Computed values

crystal & space group & system & functional & result & lab value \\
\hline
GaPdO2 & R-3m, #166 & - & r2SCAN & width of the clear window above the lowest plasmon 0.27 eV; width of the hyperbolic range of photon energy 0.87 eV; chroma C* 6; lightness L* 62; redness a* 3; yellowness b* -5 & - \\
ilmenite-type lithium niobate & R-3, #148 & - & HSE06, on the structure from r2SCAN & electronic permittivity in HSE06 3.95 & LiNbO3 (R3c): electronic permittivity 4.5 (single crystal, at 1060 nm, square of refractive index at 1.06 um) \\
iridium ditelluride & P-3m1, #164 & - & r2SCAN+D4 & energy of formation -0.3 eV/atom & - \\
Ca4SnTe5 & I4/m & - & HSE06 & calculated band gap 1.7 eV & - \\
Sc3SiB5 & R32, #155 & spin-orbit: if heavy & phonons alone in r2SCAN, at 300 K & phonon-limited resistivity at 300 K in r2SCAN, with any correction for spin-orbit coupling 8.80 μΩ cm; mean free path of electrons at 300 K in r2SCAN, with any correction for spin-orbit coupling 13.8 nm & - \\
InScO3 & R-3, #148 & - & G0W0 from r2SCAN & complexity factor of the holes by G0W0 9.1; hole mass by G0W0, in the lightest direction 2.29 mₑ; hole mass by G0W0, in the heaviest direction 2.38 mₑ; assured complexity factor of the holes by G0W0 7.8; assured density-of-states mass of the holes by G0W0 8.01 mₑ & - \\
Zn4Se3S & P-43m, #215 & - & r2SCAN & lattice thermal conductivity along a at 300 K by the Boltzmann equation in r2SCAN 16.89 W/(m K); lattice thermal conductivity along b at 300 K by the Boltzmann equation in r2SCAN 16.89 W/(m K); lattice thermal conductivity along c at 300 K by the Boltzmann equation in r2SCAN 16.89 W/(m K); free path beyond which half of the heat is carried at 300 K by the Boltzmann equation in r2SCAN 252.8 nm; mean lattice thermal conductivity with one isotope of each element at 300 K by the Boltzmann equation in r2SCAN 17.59 W/(m K); share of the heat-carrying phonons' scattering that is by four-phonon collisions at 300 K by the Boltzmann equation in r2SCAN 15.0 % & - \\
Ga4Hg2GeSiP8 & Pm, #6 & temperature: 300, grain: 50 & Boltzmann equation in the hybrid HSE06 & mean lattice thermal conductivity at 300 K by the Boltzmann equation in HSE06 12.72 W/(m K); lattice thermal conductivity in its worst direction at 300 K by the Boltzmann equation in HSE06 11.30 W/(m K); ratio of the best direction's lattice thermal conductivity to the worst's at 300 K by the Boltzmann equation in HSE06 1.25; mean width of the phonons, as a share of their frequency, at 300 K by the Boltzmann equation in HSE06 0.62 %; share of the lattice thermal conductivity that is tunnelling between modes at 300 K by the Boltzmann equation in HSE06 0.62 %; mean lattice thermal conductivity in HSE06 at 300 K in grains of 50 nm 3 W/(m K) & - \\
layered LiCoO2 & R-3m & temperature: 300 & HSE06 & lattice thermal conductivity along c at 300 K by the Boltzmann equation in HSE06 7.58 W/(m K) & thermal conductivity 4 W/(m K) (polycrystal, 280 K, steady-state) \\
Ba3Ga2Ge4 & P-62m & - & isotropic Eliashberg theory in r2SCAN & superconducting temperature by isotropic Eliashberg theory 0.9 K & - \\
Al3ScO6 & C2/m, #12 & - & r2SCAN, at 300 K with vibrations & volume at 300 K with vibrations by r2SCAN 14.84 Å³ per atom & - \\
FePdSe & P4/nmm & - & r2SCAN & density 6.80 g/cm³; energy above competing phases 98 meV/atom; cohesive energy 3.99 eV/atom; states at Fermi level 0.49 per eV per atom & - \\
W3Mg3Si4O10S6F2 & Cm, #8 & - & r2SCAN+rVV10 & calculated band gap 2.1 eV & - \\
Mn4Al3Si5 & P4mm & - & r2SCAN & density 5.17 g/cm³; energy above competing phases 46 meV/atom; cohesive energy 4.17 eV/atom; states at Fermi level 0.19 per eV per atom & - \\
ZrYbSb & P4/nmm, #129 & spin-orbit: if heavy & the Boltzmann equation for a metal (on r2SCAN's electron-phonon coupling, with PBEsol's spin-orbit correction) & ratio of the highest to the lowest resistivity by direction 4.02 & - \\
SnNiLi2O4 & P4122, #91 & - & r2SCAN+U & net moment 0.0 μB/atom & - \\